Computed values

formula; symmetry; system; method; remark; result; expt.
MgZnCdSSe2; Cc; -; r²SCAN; -; V/N 25 Å³ per atom; -
orthorhombic Ca3SiO; Imma, No. 74; -1.2% uniaxial strain along [010]; PBEsol; without LO-TO splitting; highest Γ-point phonon frequency 409 cm-1; -
trigonal Ge2P2Te5; P-3m1, No. 164; -; r2SCAN+rVV10; -; V/N 26 Å³ per atom; -
tetragonal V5Pd; P4/mmm, No. 123; -; r²SCAN; -; lowest ω_opt(Γ) (< 0 if imaginary) 66.54 cm-1; -
monoclinic YLuTa2O8; C2, No. 5; -; r²SCAN; -; V/N 12 Å³ per atom; -
orthorhombic MgHg2S3; Immm, No. 71; on the lattice of MgCd2S3; optB86b-vdW; -; DOS within ~0.2 eV of EF 0.287 states/eV per atom; -
rhombohedral LaAuO2; R-3m, No. 166; -; HSE06; -; calculated smallest direct gap 3.860 eV; -
rhombohedral Ca2LaTaO6; R-3, No. 148; at 10 GPa; DD-RSH-CAM+SOC; -; calculated smallest direct gap 6.881 eV; -
SrCdS2O8; P-3m1; -; PBEsol; -; V/N 14 Å³ per atom; -
MgRhAgGa; F-43m; -; HSE12s; -; lowest ω_opt(Γ) (< 0 if imaginary) 105.7 cm-1; -
cubic perovskite BaMoO3; -; -2% uniaxial strain along [111]; PET-OMAD-S (machine-learned potential); without LO-TO splitting; highest Γ-point phonon frequency 554 cm-1; -
tetragonal Nb5MoSn2; P-4m2, No. 115; -; PET-OMAD-S (machine-learned potential); -; B0 164 GPa; -
orthorhombic K2AgSb; Cmcm, No. 63; -; PBEsol; -; calculated energy gap 1.1 eV; -
orthorhombic LaYSc2Sb2; Imma, No. 74; -; HSE06; -; B0 71 GPa; -
orthorhombic Ba4HfSnO8; Cmmm, No. 65; -; HSE06; -; calculated energy gap 5.0 eV; -
hexagonal Pt3Al; P-6m2, No. 187; on the lattice of Au3Al; WC; -; calculated energy gap 0.0 eV; -
trigonal Ti3VC2Ge2; P3m1, No. 156; -; r2SCAN+rVV10; -; V/N 13 Å³ per atom; -
monoclinic Be2Pb2P3Sb; C2, No. 5; -; HSE06; -; formation enthalpy 0.0 eV/atom; -
γ-Si3N4; -; +5.4% shear strain between [001] and [110]; HISS; -; calculated energy gap 4.8 eV; unstrained Si3N4 (Fd-3m): band gap 4.85 eV (powder, soft X-ray emission and absorption)
Cs2K2ZnP2; R-3m; -; LDA; -; V/N 35 Å³ per atom; -
orthorhombic ZrV3C4; Pmm2, No. 25; -; PET-OMat-S (machine-learned potential); doubtful: it relaxed to a cell whose proportions differ from the given one's by over 8%; formation enthalpy 0.0 eV/atom; -
tetragonal Nb3IrPd2; P4/mmm, No. 123; -; PBEsol; -; B0 231 GPa; -
SnPbCl2I2; P-1; -; r2SCAN+rVV10; without LO-TO splitting; highest Γ-point phonon frequency 217 cm-1; -
rhombohedral CsNa2BiBr6; R3, No. 146; -; PBEsol; without LO-TO splitting; highest Γ-point phonon frequency 167 cm-1; -
SiSe2; Ibam; at 6 GPa; LDA; -; V/N 21 Å³ per atom; -
tetragonal Ta2NbRu; P4/mmm, No. 123; -0.75% biaxial strain in the (100) plane; PBEsol; -; "DOS within ~0.2 eV of EF 0.506 states/eV per atom; mean Fermi velocity ⟨vF⟩ 5.558 10⁵ m/s; total energy per atom referenced to zero strain 2.004 meV per atom; average of the two in-plane principal stresses (tension taken as positive) -2.664 GPa"; -
Cd5OTe4; I-4m2; -; PET-OMAD-S (machine-learned potential); -; "lowest ω_opt(Γ) (< 0 if imaginary) 18.15 cm-1; average lattice thermal conductivity at room temperature 0.935 W m⁻¹ K⁻¹; lattice contribution to the thermal conductivity normal to the c axis at room temperature 1.156 W m⁻¹ K⁻¹; orientation-averaged phonon thermal conductivity at room temperature for isotopically pure material 0.939 W m⁻¹ K⁻¹"; -
tetragonal TaTi4C5; I4/m, No. 87; -; HSE12s; -; calculated energy gap 0.0 eV; -
orthorhombic TaTiGe2Si2; Amm2, No. 38; -; AM05; -; DOS within ~0.2 eV of EF 0.510 states/eV per atom; -
MgV2O6; C2/m; -; r²SCAN; -; low-frequency dielectric constant 11; -
orthorhombic AgHSe; Aem2, No. 39; +3% biaxial strain in the (100) plane; r2SCAN+rVV10; -; V/N 21 Å³ per atom; -
Be2Mg2Se3Te; R3m; -1% uniaxial strain along [1-100]; HSE06; -; calculated energy gap 1.9 eV; -